Calculated properties

Compound  Symmetry  Case  Theory  Remark  Top optical phonon [cm⁻¹]  observed
CdAl4As4S  R3m, rhombohedral  -  SevenNet-l3i5 (machine-learned potential)  without LO-TO splitting  407  -
CsClF6  R-3  +0.8% biaxial strain in the (0001) plane  DFT (PBEsol)  without LO-TO splitting  589  -
Cs2K2ZnBi2  R-3m, rhombohedral  -  HSE06 hybrid DFT  without LO-TO splitting  244  -
CaMgGe  P4/nmm, tetragonal  -  DFT (PBEsol)  without LO-TO splitting  285  -
CdZnTe2  Pmm2  +2% biaxial strain in the (001) plane  r2SCAN meta-GGA  without LO-TO splitting  181  -
Au2InGaO4  Pnnm  -  PET-MAD-S 1.6+D3(BJ) (machine-learned potential)  without LO-TO splitting  695  -
CuGa2Te4  P-42m  -  PET-OMat-S (machine-learned potential)  without LO-TO splitting  215  -
hexagonal La2O3  -  +1.5% uniaxial strain along [1-100]  DFT (PBEsol)  without LO-TO splitting  438  unstrained La2O3 (P-3m1): highest zone-centre phonon 408 cm⁻¹ (single crystal, Raman spectroscopy)
HfTaWMo  Cmm2, orthorhombic  -  DFT (PBEsol)  without LO-TO splitting  198  -
RuAl7  Fmmm, orthorhombic  -  DFT (PBEsol)  without LO-TO splitting  378  -
D03 Mn3Ga  Fm-3m, cubic  -  DFT-LDA  not the ground state; doubtful; without LO-TO splitting  280  -
Cs3LaLu2S6  Cm, monoclinic  -  DFT (PBEsol)  without LO-TO splitting  265  -
YCuAu2  P4/mmm  -  HSE06 hybrid DFT  without LO-TO splitting  160  -
TaGeSe2  P-6m2, hexagonal  -  HISS  without LO-TO splitting  301  -
In2Ga2NSb3  P3m1, trigonal  -  r2SCAN meta-GGA  without LO-TO splitting  530  -
Mo2Si  P-31m, trigonal  -  r2SCAN meta-GGA  without LO-TO splitting  456  -
B-Ta2O5  C2/c, monoclinic  -  r2SCAN meta-GGA  without LO-TO splitting  959  -
rock-salt ScN  -  -1.5% biaxial strain in the (110) plane  r2SCAN meta-GGA  without LO-TO splitting  348  ScN (Fm-3m): highest zone-centre phonon 340.7 cm⁻¹ (film, spectroscopic ellipsometry)
Sn2PbSi5  Cmm2, orthorhombic  -  GFN1-xTB (tight binding)  without LO-TO splitting  438  -
RuCoAl  Cmcm, orthorhombic  -1.6% biaxial strain in the (001) plane  r2SCAN meta-GGA  without LO-TO splitting  415  -
2H-AgAlO2  -  +0.75% uniaxial strain along [1-100]  DFT (PBEsol)  without LO-TO splitting  779  unstrained AgAlO2 (3-layer polytype, R-3m): highest zone-centre phonon 711 cm⁻¹ (powder, Raman)
VMn2  I4/mmm, tetragonal  -  DFT (PBEsol)  without LO-TO splitting  344  -
AgAlS2  P3m1, trigonal  +1.5% biaxial strain in the (11-20) plane, other dimensions held  DFT (PBEsol)  without LO-TO splitting  431  -
B2 CoGa  Pm-3m  +2% biaxial strain in the (111) plane  r2SCAN meta-GGA  without LO-TO splitting  257  -
Ag3Cd2BiO6  C2/m, monoclinic  -3% biaxial strain in the (010) plane  DFT (PBEsol)  without LO-TO splitting  604  -
WRuCoCu  Pmmm, orthorhombic  -  HSE06 hybrid DFT  without LO-TO splitting  280  -
BeTe  P-3m1, trigonal  -  optB86b-vdW  without LO-TO splitting  471  BeTe (F-43m): highest zone-centre phonon 461 cm⁻¹ (film, Raman scattering)
BaNa2HfSe3S  Cm, monoclinic  -  r2SCAN meta-GGA  without LO-TO splitting  357  -
AcCuSeO6  P312, trigonal  -  DFT (PBEsol)  without LO-TO splitting  690  -
AgBO2  I-42d  -  DFT (PBEsol)  without LO-TO splitting  948  -
Mg2KGaS4  I-42m, tetragonal  on the lattice of Mg2AgGaS4  r2SCAN meta-GGA  without LO-TO splitting  411  -
CdBe4S2Se3  R3m, rhombohedral  -  DFT (PBEsol)  without LO-TO splitting  630  -